According to SevenNet-0+D3(BJ) (machine-learned potential), triclinic C<sub>26</sub>H<sub>17</sub>F<sub>2</sub>NO<sub>4</sub> [P-1] (at 6 GPa) has a volume of 8 Å³/atom. In experiments on C26H17F2NO4 (P-1) at ambient pressure, the volume is 10.11 Å³/atom (173 K, diffraction). According to DFT (r2SCAN), cubic MnMo<sub>3</sub>V<sub>4</sub> [Im-3m] has a volume of 14 Å³/atom. At the hybrid DFT (HSE06) level, tetragonal Cd<sub>2</sub>Mg<sub>2</sub>Se<sub>5</sub>Sn [I4mm] shows a calculated band gap of 0.0 eV. At the evGW0@r2SCAN level, monoclinic La<sub>2</sub>NbO<sub>8</sub>Ta [C2] (-1.6% biaxial strain in the (100) plane) shows a calculated smallest direct gap of 6.033 eV.